Simulation summary

Crystal	Symmetry	System	Functional	Remark	Result	experimental value
Cl1 Cs1 O3	Pnma	-	PBE0@PBE	-	calculated min. direct gap 8.029 eV	-
CdI2-type HfSe2	-	-	HSE06@PBE	-	calculated min. direct gap 2.276 eV	smallest direct gap 2.02 eV (1T, reflectivity)
TaZr2N3	I4/mmm	+4.5% uniaxial strain along [100], other dimensions held	r²SCAN	doubtful	total energy per atom referenced to zero strain 30.01 meV per atom	-
SnGe7	Amm2	-2% uniaxial strain along [100]	PBEsol	-	lattice parameter a 4.017 Å; unit-cell edge length b 8.220 Å; unit cell dimension c 11.70 Å; density 5.393 g/cm3; average nearest-neighbor distance 2.477 Å; shortest Sn–X distance (X in the first shell) 2.569 Å	-
Co9 Fe1	Amm2	-	EAM (force field)	-	polycrystalline shear modulus in the Voigt-Reuss-Hill approximation 60.84 GPa; Hill Young's modulus E_H 164.2 GPa	-
ordered ReS1.5Se0.5	P3m1	-	rev-vdW-DF2	-	total magnetic moment per atom 0.03 μB/atom	-
Hf2 N7 Ti3 Zr2	R3m	+1.5% biaxial strain in the (0001) plane	LDA	-	volume per atom 10.6 Å³ per atom	-
cubic perovskite BaTiO3	-	-2.4% biaxial strain in the (001) plane, other dimensions held	PBE	-	calculated min. direct gap 1.948 eV	unstrained BaTiO3 (Pm-3m): band gap 3.41 eV (thermal gap from high-temperature equilibrium conductivity (above 600 C), conductivity minimum vs PO2)
N5 Nb4 V1	P-6m2	-	revTPSS	-	density of states N(E) averaged over approximately E_F ± 0.2 eV 0.125 states/eV per atom	-
C1 Ge4 Si5	R3m	+1% biaxial strain in the (0001) plane	PBEsol	-	density of states N(E) averaged over approximately E_F ± 0.2 eV 0.084 states/eV per atom; total energy per atom referenced to zero strain 2.170 meV per atom; direction-averaged in-plane stress σ_ip (positive for tension) 1.870 GPa	-
ordered NaMnP0.5As0.5	P4mm	-	PBEsol	-	total magnetic moment per atom 0.00 μB/atom	-
TiTaCo8Cu2	R3m	-1% uniaxial strain along [0001]	PBEsol	doubtful	total magnetic moment per atom 0.50 μB/atom	-